First-principles data

AgHg2BS4 (Pmn21) | DD-r²SCANH | theoretical largest eigenvalue gap in the neighborhood of the Fermi level 1.727 eV | theoretical gap between the highest occupied and lowest unoccupied levels 1.727 eV
benitoite-type BaSi4O9, cadmium atom occupying a silicon lattice site (Cd_Si) (6-fold site), substitution level 1/8 | r²SCAN+rVV10 | theoretical largest eigenvalue gap in the neighborhood of the Fermi level 4.611 eV | theoretical gap between the highest occupied and lowest unoccupied levels 0.281 eV
wurtzite ZnS (P63mc), Ru substituting for Zn, 1 in 18 | DFT-r2SCAN (remark: doubtful: a missing or small moment may come from starting with too little spin, or none) | theoretical largest eigenvalue gap in the neighborhood of the Fermi level 0.791 eV | theoretical gap between the highest occupied and lowest unoccupied levels 0.000 eV [experiment: undoped ZnS (2H, P63mc): band gap = 3.91 eV (2 K, gap at Gamma)]
rhodium bromide, two-dimensional structure | DFT-r2SCAN | theoretical largest eigenvalue gap in the neighborhood of the Fermi level 1.804 eV | theoretical gap between the highest occupied and lowest unoccupied levels 1.804 eV
fergusonite yttrium orthoniobate (C2/c), gallium atom occupying a niobium lattice site (Ga_Nb), substitution level 1/4 | DFT-r2SCAN | theoretical largest eigenvalue gap in the neighborhood of the Fermi level 3.440 eV | theoretical gap between the highest occupied and lowest unoccupied levels 0.554 eV [experiment: undoped YNbO4 (monoclinic fergusonite, C2/c): band gap = 4.55 eV (powder, UV-vis diffuse reflectance)]
AuInTe2 (Pbcn) | HSE06+D3(BJ) | theoretical largest eigenvalue gap in the neighborhood of the Fermi level 1.741 eV | theoretical gap between the highest occupied and lowest unoccupied levels 1.741 eV
MgHgZn2Te4 (P3m1), neutral Mg vacancy, 32-atom cell | DD-PBE0 (remark: doubtful: the moment doesn't fit the electron count, so bands are partly filled on this k-mesh) | theoretical largest eigenvalue gap in the neighborhood of the Fermi level 0.926 eV | theoretical gap between the highest occupied and lowest unoccupied levels 0.000 eV | total magnetization of the cell 1 μ_B | maximum site-projected spin moment 0.241 μ_B
Ti2Si3C5 (Imm2), neutral hydrogen interstitial (H_i), simulation box of 50 atoms | DFT (LDA) | theoretical largest eigenvalue gap in the neighborhood of the Fermi level 0.899 eV | theoretical gap between the highest occupied and lowest unoccupied levels 0.000 eV
Ga6As5Sb (P3m1), germanium atom occupying an antimony lattice site (Ge_Sb), substitution level 1/4 | DFT-HSE06 | theoretical largest eigenvalue gap in the neighborhood of the Fermi level 0.281 eV | theoretical gap between the highest occupied and lowest unoccupied levels 0.000 eV
La5YO9 (P31m) | DFT-PBEsol | theoretical largest eigenvalue gap in the neighborhood of the Fermi level 3.848 eV | theoretical gap between the highest occupied and lowest unoccupied levels 3.848 eV
Bi3TaO7 (C2221), molybdenum atom occupying a tantalum lattice site (Mo_Ta), substitution level 1/4 | RS-DDH (remark: doubtful) | theoretical largest eigenvalue gap in the neighborhood of the Fermi level 1.784 eV
W2S3Se (P1) | HSE06+D3(BJ) | theoretical largest eigenvalue gap in the neighborhood of the Fermi level 1.298 eV | theoretical gap between the highest occupied and lowest unoccupied levels 1.298 eV
Cu2ZnSnSe4 (I-42m) | MS1 | theoretical largest eigenvalue gap in the neighborhood of the Fermi level 0.380 eV | theoretical gap between the highest occupied and lowest unoccupied levels 0.000 eV [experiment: Cu2ZnSnSe4 (kesterite, I-4): band gap = 1.0 eV (approximate value)]
ordered Zr0.75Hf0.25O2 (Pmm2) | PBE0@PBE | theoretical largest eigenvalue gap in the neighborhood of the Fermi level 6.877 eV | theoretical gap between the highest occupied and lowest unoccupied levels 6.877 eV
Sr4TiCoO8 (Cmmm), neutral interstitial oxygen (O_i), simulation box of 28 atoms | SOGGA (remark: doubtful) | theoretical largest eigenvalue gap in the neighborhood of the Fermi level 0.331 eV
lead metastannate (C2/c) | DD-RSH-CAM | theoretical largest eigenvalue gap in the neighborhood of the Fermi level 3.576 eV | theoretical gap between the highest occupied and lowest unoccupied levels 3.576 eV [experiment: PbSnO3 (Fd-3m): band gap = 2.8 eV (powder, UV-vis diffuse reflectance)]